First-principles data

We ran r²SCAN on Ba$_{2}$ZrSnO$_{6}$ [Fm$\bar{3}$m] (+2.4% shear strain between [001] and [110]) and found that its static ε$_{r}$ is 24.
When Dy$_{2}$MnSi$_{4}$ [Cmcm] is calculated with GGA-PBE, the V/N is 19 Å3/atom.
When BiGa$_{3}$Se$_{2}$Te$_{4}$ [R3m] is calculated with rev-vdW-DF2, the V/N is 27 Å3/atom.
We ran PBE+D3(BJ) on ZrSSe [P3m1] (remark: without LO-TO splitting) and found that its highest phonon wavenumber at q = 0 (without LO–TO splitting) is 309 cm^-1.
When gallium(III) phosphide [P6$_{3}$mc] (on the lattice of GaAs) is calculated with GGA-PBE, the ⟨d$_{NN}$⟩ is 2.485 Å and the ⟨d⟩ from the P site to its 4 NNs is 2.490 Å.
When K2TaNbO6 [P4mm] is calculated with HSE06@PBE, the calculated smallest valence-to-conduction band gap at the same k-point is 3.731 eV.
We ran GGA-PBEsol on CaPbZrTiO6 [Pm] and found that its V/N is 13 Å3/atom.
We ran WC on 6H-SiC [P63mc] (+4.5% biaxial strain in the (0001) plane, other dimensions held) and found that its directional harmonic mean hole mass ⟨1/m$_{h}$*⟩⁻¹ is 0.509 m_e. Experiment gives unstrained SiC (6H, P63mc) a hole mass of 1 m_e (single overall value).
We ran GGA-PBEsol on Cu$_{2}$CdSnO$_{4}$ [P$\bar{3}$m1] (-3% uniaxial strain along [1-100]) and found that its V/N is 14 Å3/atom.
We ran r²SCAN on CdZn$_{2}$HgSe$_{2}$Te$_{2}$ [Cmm2] (+4.5% shear strain between [010] and [100]) and found that its ⟨d$_{NN}$⟩ is 2.584 Å, its shortest Cd–neighbor distance in the first coordination shell is 2.658 Å and its longest center-to-vertex distance in the Cd coordination polyhedron is 2.811 Å.
When Hg$_{3}$SeTe$_{2}$ [C222] is calculated with PET-OMat-S (machine-learned potential), the formation energy per atom is -0.1 eV per atom.
We ran GGA-PBE on sodium tetrathiostannate [P$\bar{4}$2$_{1}$c] (+2% uniaxial strain along [110], other dimensions held) and found that its directional harmonic mean hole mass ⟨1/m$_{h}$*⟩⁻¹ is 1.097 m_e, its ΔE vs. the undeformed cell is 0.648 meV/atom and its uniaxial stress (tension positive) is 0.607 GPa.
When ordered Sn$_{0.25}$Si$_{0.75}$ [Cm] is calculated with GGA-PBEsol, the D$_{calc}$ is 3.639 g/cm^3, the ⟨d$_{NN}$⟩ is 2.420 Å, the a is 21.11 Å, the cell parameter along the b axis is 3.962 Å, the unit cell dimension c is 7.044 Å and the cell angle beta (conventional cell) is 109.4 degrees.
When WRuN$_{2}$ [P3m1] is calculated with SCAN (remark: doubtful: it includes the strain energy of another functional's geometry), the formation energy per atom is 0.2 eV per atom.
When ordered Sn$_{0.5}$Ge$_{0.5}$ [Imm2] (-1% biaxial strain in the (010) plane) is calculated with PET-OMAD-S (machine-learned potential), the ΔE vs. the undeformed cell is 1.590 meV/atom and the half-trace of the in-plane stress tensor (compression negative) is -0.886 GPa.
When B$_{12}$GeC$_{2}$ [Cm] is calculated with GLLB-SC (remark: doubtful), the electron effective mass m* is 0.42 m_e.
When Zr$_{2}$Ag [I4/mmm] is calculated with SevenNet-0 (machine-learned potential), the V/N is 22 Å3/atom. Measurements on it find a volume of 21.08 Å³/atom (diffraction).
When LuAl3O6 [R3] (+1.6% uniaxial strain along [1-100]) is calculated with GGA-PBE (remark: doubtful), the directional harmonic mean hole mass ⟨1/m$_{h}$*⟩⁻¹ is 2.396 m_e.
We ran PET-OMat-S (machine-learned potential) on ordered Hf$_{0.25}$Zr$_{0.75}$O$_{2}$ [P$\bar{4}$2m] (-1% biaxial strain in the (001) plane) and found that its ΔE vs. the undeformed cell is 3.943 meV/atom and its half-trace of the in-plane stress tensor (compression negative) is -5.571 GPa.
When SnSi$_{2}$GeO$_{8}$ [C2] (+2.4% uniaxial strain along [010]) is calculated with GGA-PBEsol, the ΔE vs. the undeformed cell is 0.765 meV/atom and the uniaxial stress (tension positive) is 0.698 GPa.
When iron monoantimonide [P6$_{3}$/mmc] is calculated with GGA-PBE (remark: not the ground state), the net magnetization is 0.9 μB/atom.
We ran SCAN on Al$_{3}$PAs$_{2}$ [Cm] (remark: doubtful: it includes the strain energy of another functional's geometry) and found that its formation energy per atom is -0.6 eV per atom.
When niobium phosphide [I4$_{1}$md] is calculated with GGA-PBEsol, the V/N is 16 Å3/atom.
When copper indium oxide [P3m1] (+2% uniaxial strain along [0001]) is calculated with PET-OMAD-S (machine-learned potential), the V/N is 14 Å3/atom. When unstrained CuInO2 (R-3m) is measured, the volume is 13.60 Å³/atom (diffraction).
When a two-dimensional structure of NbWTe₄ (+2% equibiaxial in-plane strain) is calculated with GGA-PBE (remark: without LO-TO splitting), the highest phonon wavenumber at q = 0 (without LO–TO splitting) is 247 cm^-1.
When cesium hexafluoroniobate [R$\bar{3}$] is calculated with PBE0, the calculated band gap E$_{g}$ is 8.2 eV.
When MgGeAs2 [I-42d] (on the lattice of CdGeAs2) is calculated with r²SCAN, the directional harmonic mean hole mass ⟨1/m$_{h}$*⟩⁻¹ is 0.180 m_e.
When FeCoSeTe [Pmm2] (-2.25% biaxial strain in the (001) plane) is calculated with rev-vdW-DF2, the longest center-to-vertex distance in the Te coordination polyhedron is 2.467 Å and the perpendicular strain ε$_{⊥}$ along the (001) normal is 1.919 %.
When PbZnSeTe [P3m1] (on the lattice of PbCdSeTe) is calculated with GGA-PBE (remark: without LO-TO splitting), the highest phonon wavenumber at q = 0 (without LO–TO splitting) is 167 cm^-1.
We ran RPBE on K2OsH5Br [I4mm] (remark: not the ground state; doubtful) and found that its electron effective mass m* is 3.00 m_e.
When NaLiAl2Se4 [C2221] is calculated with MACE-MPA-0 (machine-learned potential), the modulus of rigidity (Hill average) is 8.22 GPa, the Hill-averaged Young's modulus is 22.48 GPa, the ν (Hill average) is 0.368, the polycrystalline longitudinal sound velocity is 3.509 km/s, the polycrystalline transverse sound velocity is 1.604 km/s and the Debye temperature derived from elastic moduli is 181.8 K.
When wurtzite indium(III) nitride [P6$_{3}$mc] (at 0.5 GPa) is calculated with HSE06, the calculated band gap E$_{g}$ is 0.6 eV. Measurements on InN (P63mc) at ambient pressure find a band gap of 0.7 eV (300 K, direct).